We ran DFT-r2SCAN on Ca8Ir8SO27 (C2) and found that its lattice constant a is 10.30 Å, its b lattice parameter is 10.20 Å and its c lattice constant is 10.31 Å.
When Zn<sub>Al</sub> (site 2 of 7) in Al11 Hf5 (P4mm) (substitution level 1/22) is calculated with DFT-r2SCAN, the lattice constant a is 4.045 Å, the c lattice constant is 16.89 Å, the average nearest-neighbor distance at the 12-coordinate dopant site is 2.872 Å and the change in cell volume per atom is -0.252 %.
We ran DFT-r2SCAN on Cl substituting for Te (site 1 of 4) in Cd5Hg3Se4Te4 (Pm) (1 in 8) and found that its lattice constant a is 7.338 Å, its b lattice parameter is 4.520 Å, its c lattice constant is 15.56 Å, its average nearest-neighbor distance at the 4-coordinate dopant site is 2.894 Å and its change in cell volume per atom is 0.217 %.
When CaAu4Al8Si (P4mm) is calculated with DFT-r2SCAN, the lattice constant a is 4.232 Å and the c lattice constant is 14.49 Å.
When Sc substituting for Hf (14-fold site) in Hf2Pt (Fd-3m) (1 in 16) is calculated with DFT-r2SCAN, the lattice constant a is 12.45 Å, the average nearest-neighbor distance at the 2-coordinate dopant site is 2.698 Å and the change in cell volume per atom is -0.058 %.
When Cs1 Se3 Y1 Zn1 (Cmcm) is calculated with DFT-r2SCAN, the lattice constant a is 4.156 Å, the b lattice parameter is 16.07 Å and the c lattice constant is 10.98 Å. When it is measured, a = 4.141, b = 15.815, c = 10.928 Å (153 K, diffraction, on the paper's own axes).
We ran DFT-r2SCAN on Cu1 In1 (P6/mmm) and found that its lattice constant a is 5.317 Å, its c lattice constant is 4.510 Å, its mass density is 8.047 g/cm3, its average nearest-neighbor distance is 2.682 Å and its shortest interatomic contact is 2.658 Å.
When B1 Pd3 (P6<sub>3</sub>22) is calculated with DFT-r2SCAN, the lattice constant a is 5.041 Å, the c lattice constant is 4.844 Å, the mass density is 10.28 g/cm3, the average nearest-neighbor distance is 2.094 Å and the B–neighbour distance averaged over the 6 closest atoms is 2.094 Å. Measurements on B1 Pd3 (Pnma) find a density of 10.925 g/cm³ (X-ray).
When Sb substituting for Mo in γ-MoC (P-6m2) (1 in 18) is calculated with DFT-r2SCAN, the lattice constant a is 2.924 Å, the c lattice constant is 2.833 Å, the average nearest-neighbor distance at the 6-coordinate dopant site is 2.327 Å and the change in cell volume per atom is 1.476 %.
We ran DFT-r2SCAN on Co substituting for Cu in Na5CuO2S (P4/mmm) (1 in 4) and found that its lattice constant a is 4.520 Å, its c lattice constant is 8.073 Å, its average nearest-neighbor distance at the 2-coordinate dopant site is 1.747 Å and its change in cell volume per atom is -0.065 %.
When GeBiTe3 (P-31m) is calculated with r2SCAN+D3(BJ), the lattice constant a is 7.358 Å, the c lattice constant is 7.280 Å, the mass density is 6.464 g/cm3, the average nearest-neighbor distance is 2.669 Å and the average spacing between adjacent layers is 7.280 Å.
When Cd<sub>Bi</sub> in a sheet of Bi2 S3 Sb2 Te3 (substitution level 1/4) is calculated with DFT-r2SCAN, the lattice constant a is 4.148 Å, the b lattice parameter is 7.088 Å, the separation of the outermost nuclei along the surface normal is 7.764 Å, the average nearest-neighbor distance at the 6-coordinate dopant site is 3.054 Å and the areal strain based on area per atom is -0.511 %.
When HfTi3CrC5 (R3m) is calculated with DFT-r2SCAN, the lattice constant a is 3.075 Å and the c lattice constant is 37.37 Å.
When Si<sub>In</sub> in C2 In1 Mg1 Zr4 (P-6m2) (substitution level 1/4) is calculated with DFT-r2SCAN, the lattice constant a is 3.342 Å, the c lattice constant is 15.32 Å, the average nearest-neighbor distance at the 12-coordinate dopant site is 3.213 Å and the change in cell volume per atom is -1.425 %.
When Fe1 La1 Si3 (I4mm) is calculated with DFT-r2SCAN, the lattice constant a is 4.166 Å and the c lattice constant is 9.767 Å.
When Rb4In2S5 (P-1) is calculated with DFT-r2SCAN, the lattice constant a is 7.651 Å, the b lattice parameter is 9.398 Å and the c lattice constant is 10.92 Å.
We ran DFT-r2SCAN on Hg<sub>Zn</sub> in Ga1 Hf4 N2 Zn1 (P-6m2) (substitution level 1/4) and found that its lattice constant a is 3.220 Å, its c lattice constant is 13.88 Å, its average nearest-neighbor distance at the 12-coordinate dopant site is 3.079 Å and its change in cell volume per atom is 0.934 %.
When Cd3 S4 Te1 Zn2 (C2) is calculated with DFT-r2SCAN, the lattice constant a is 5.814 Å, the b lattice parameter is 29.19 Å and the c lattice constant is 4.090 Å.
When Fe<sub>Cu</sub> in Cu2 In1 Pd1 (P4/mmm) (substitution level 1/16) is calculated with DFT-r2SCAN, the lattice constant a is 3.893 Å, the c lattice constant is 3.850 Å, the average nearest-neighbor distance at the 12-coordinate dopant site is 2.749 Å and the change in cell volume per atom is 0.218 %.
We ran DFT-r2SCAN on Co1 Mn1 Sn4 (C2/m) (remark: doubtful) and found that its lattice constant a is 9.160 Å, its b lattice parameter is 11.56 Å and its c lattice constant is 6.480 Å.
When In4 Ni1 Pd1 (Fmmm) is calculated with DFT-r2SCAN, the lattice constant a is 8.973 Å, the b lattice parameter is 8.973 Å and the c lattice constant is 11.74 Å.
We ran DFT-r2SCAN on Ag<sub>Rh</sub> in Ba1 Rh2 Zn1 (R-3m) (doped with 12.5% silver) and found that its lattice constant a is 4.470 Å, its c lattice constant is 16.50 Å, its average nearest-neighbor distance at the 7-coordinate dopant site is 2.739 Å and its change in cell volume per atom is 1.181 %.
We ran DFT-PBEsol on Al3 Mn2 Si2 (Cm) and found that its lattice constant a is 8.232 Å, its b lattice parameter is 2.982 Å, its c lattice constant is 8.236 Å, its mass density is 4.488 g/cm3, its average nearest-neighbor distance is 2.436 Å and its β angle of the conventional unit cell is 115.3 °.
We ran DFT-r2SCAN on Re<sub>Al</sub> (next to 1 N) in Al6 C3 N2 (R-3m) (substitution level 1/24) and found that its lattice constant a is 3.267 Å, its c lattice constant is 40.08 Å, its average distance from the dopant site to its nearest neighbor is 1.871 Å and its change in cell volume per atom is 0.232 %.